orthorhombic Nb5Cr [#65], -1% (001) biaxial strain by r²SCAN -> D(E) averaged from about 0.2 eV below to about 0.2 eV above E_F 1.178 states/eV per atom, strain energy per atom 3.043 meV per atom, average in-plane normal stress (+ tensile, − compressive) -2.713 GPa
hexagonal InYAl [#189] by r2SCAN+rVV10 -> D(E) averaged from about 0.2 eV below to about 0.2 eV above E_F 0.581 states/eV per atom
ScFeC2 [Amm2], +1.6% biaxial strain in the (001) plane, other dimensions held by r²SCAN -> D(E) averaged from about 0.2 eV below to about 0.2 eV above E_F 0.482 states/eV per atom, mean Fermi velocity ⟨v_F⟩ 2.641 10⁵ m/s, degree of spin polarisation around E_F -55.63 %, largest atomic spin magnetic moment 1.793 μB
orthorhombic Sc2Fe2Zn [#71] by DFT-LDA -> D(E) averaged from about 0.2 eV below to about 0.2 eV above E_F 1.058 states/eV per atom, degree of spin polarisation around E_F -32.52 %, largest atomic spin magnetic moment 1.187 μB
tetragonal ordered Mo0.5W0.5Ir2In [#123] by LAK -> D(E) averaged from about 0.2 eV below to about 0.2 eV above E_F 0.460 states/eV per atom
Fe3Ge [Pm-3m], +2% uniaxial strain along [001], other dimensions held by PBEsol+SOC -> D(E) averaged from about 0.2 eV below to about 0.2 eV above E_F 0.789 states/eV per atom, largest atomic spin magnetic moment 2.152 μB, largest orbital moment magnitude on any atom 0.064 μB; vs observed: unstrained Fe3Ge (Pm-3m): ordered moment = 2.2 μB (for Fe, magnetization and Mossbauer spectroscopy)
trigonal ReCl6 [#162], +2% (0001) biaxial strain by DFT-LDA -> D(E) averaged from about 0.2 eV below to about 0.2 eV above E_F 0.828 states/eV per atom, largest atomic spin magnetic moment 0.000 μB, degree of spin polarisation around E_F 11.25 %
Sc4RhLi2Ga [R-3m] by vdW-DF3-opt2 -> D(E) averaged from about 0.2 eV below to about 0.2 eV above E_F 0.768 states/eV per atom
gamma-Cu3Sn, at 8 GPa by r²SCAN -> D(E) averaged from about 0.2 eV below to about 0.2 eV above E_F 0.193 states/eV per atom, mean Fermi velocity ⟨v_F⟩ 13.29 10⁵ m/s
HfN [P63/mmc] by r²SCAN (remark: doubtful: the k-mesh, or the interpolation on it, may be too coarse) -> D(E) averaged from about 0.2 eV below to about 0.2 eV above E_F 0.251 states/eV per atom, mean Fermi velocity ⟨v_F⟩ 5.367 10⁵ m/s
hexagonal Ir2Te [#194], in the unit cell of Pt2Te by DFT-LDA -> D(E) averaged from about 0.2 eV below to about 0.2 eV above E_F 1.359 states/eV per atom
tetragonal FeI4 [#121] by rVV10 -> D(E) averaged from about 0.2 eV below to about 0.2 eV above E_F 0.732 states/eV per atom, degree of spin polarisation around E_F 93.10 %, Voigt–Reuss–Hill shear modulus 4.36 GPa, E_Hill 12.00 GPa, elastic tensor component C11 19.94 GPa, elastic tensor component C12 13.16 GPa